Simulation summary

compound, space group, functional, volume [Å³ per atom], observed
Pb2LaAgS4, Cmcm, r²SCAN+rVV10, 25, -
NbCa₂Li₃O₆, "C2/m, #12", DFT (r2SCAN), 11, -
InHfCo₂, "P4/mmm, #123", DFT (r2SCAN), 16, -
Ca(OH)Br, P63mc, DFT (r2SCAN), 17, -
skutterudite Ir₂Sn₃Te₃, -, r²SCAN+rVV10, 26, -
V(C₄O₄)F·2H₂O, "P2₁/c, #14", r²SCAN+U+rVV10, 10, "volume = 10.15 Å³/atom (295 K, diffraction)"
C14H12CuN6O2S2, P-1, r²SCAN+rVV10, 11, "volume = 11.76 Å³/atom (296 K, diffraction)"
MgSi, "Pnma, #62", DFT (r2SCAN), 19, -
La3PTe2, C2/c, r²SCAN+rVV10, 32, -
Mg₆Sb₂N, "Fm3̄m, #225", DFT (r2SCAN), 19, -
Ni₆Mg₅Si, "Immm, #71", DFT (r2SCAN), 13, -
Ga₂FeSc₈, "C2/m, #12", DFT (r2SCAN), 21, -
PtFeMo₃N, "P2₁3, #198", DFT (r2SCAN), 13, -
CaTbMo2O8, I-4, r²SCAN+U, 13, -
Mg6InAl, P4/mmm, DFT (r2SCAN), 21, -
AlMg₁₆Ba₂, "R3m, #160", DFT (r2SCAN), 26, -
Na₃CmF₈, "I4/mmm, #139", DFT (r2SCAN), 13, -
La2RhGe3, Pmm2, DFT (r2SCAN), 23, -
Zn₃Pd₁₂Co, "P4/mmm, #123", DFT (r2SCAN), 14, -
YI₂, "R3m, #160", r²SCAN+rVV10, 36, -
AuAgY, "I4mm, #107", DFT (r2SCAN), 21, -
Zn₅NiTi₄, "P4/mmm, #123", DFT (r2SCAN), 15, -
Zr2Mn3Si, P63/mmc, DFT (r2SCAN), 16, -
AlGa₂Ir₃, "P4/mmm, #123", DFT (r2SCAN), 14, -
C₁₆H₁₀F₂O₃, "P1̄, #2", r²SCAN+rVV10, 9, -
Hf3Co2Cu, Cmmm, DFT (r2SCAN), 16, -
Ir₂Rh, "P3̄m1, #164", DFT (r2SCAN), 14, -
IrRhZr₄, "I422, #97", DFT (r2SCAN), 20, -
Pd₈SbAs₂, "C2/m, #12", DFT (r2SCAN), 16, -
CdSn2Cl6, C2/m, r²SCAN+rVV10, 25, -
Np₃Fr₄Si₄O₁₇, "C2/m, #12", r²SCAN+U, 18, -
In₃RuY, "Pm3̄m, #221", DFT (r2SCAN), 21, -